According to HSE06, ordered Sn0.5Si0.5P (I-42d) has a density of states within about 0.2 eV of the Fermi level of 0.058 states/eV per atom. According to evGW0@r2SCAN, C7H4BrNO (P21) has a calculated smallest direct gap of 5.479 eV. According to r2SCAN, CoV3N2 (P63/mmc) (on the lattice of V3ZnN2) (remark: doubtful) has a net moment of 0.36 μB per atom. At the MACE-MPA-0 (machine-learned potential) level, SnGa3Ni2Sc6 (I4mm) shows a volume of 18.7 Å³ per atom. According to PBEsol+DMFT, TiCr2Te2Se2 (Cm) (-1.5% uniaxial strain along [100], other dimensions held) has a largest lasting moment of a d shell in the paramagnet of 3.652 μB and a largest instantaneous moment of a d shell of 3.834 μB. At the r2SCAN level, TiZnCl6 (R-3) shows a hole mass (harmonic mean over directions) of 1.247 m_e. According to r2SCAN, BiGa2AlN4 (C2) has a volume of 13.1 Å³ per atom. According to rev-vdW-DF2, Ti4N3 (I4/mmm) has an energy of formation of -1.74 eV per atom. According to r2SCAN+D3(BJ), CClSb (I4mm) has an elastic constant C11 of 3.92 GPa, an elastic constant C12 of 5.65 GPa, an elastic constant C13 of 1.07 GPa, an elastic constant C33 of 15.44 GPa and an elastic constant C44 of -1.48 GPa. In the lab, MoO3 (orthorhombic alpha-MoO3, Pnma) shows a smallest direct gap of 3.2 eV (nanostructure, diffuse reflectance spectroscopy). At the r2SCAN+rVV10 level, molybdite (MoO3) shows a calculated smallest direct gap of 3.125 eV. According to PET-OMat-S (machine-learned potential), Ca2Au3P (R-3m) has a bulk modulus of 81 GPa. According to PBEsol, Al3Ga3ScN7 (Cm) (-3% uniaxial strain along [010]) has a mean electron mass of 0.28 electron masses.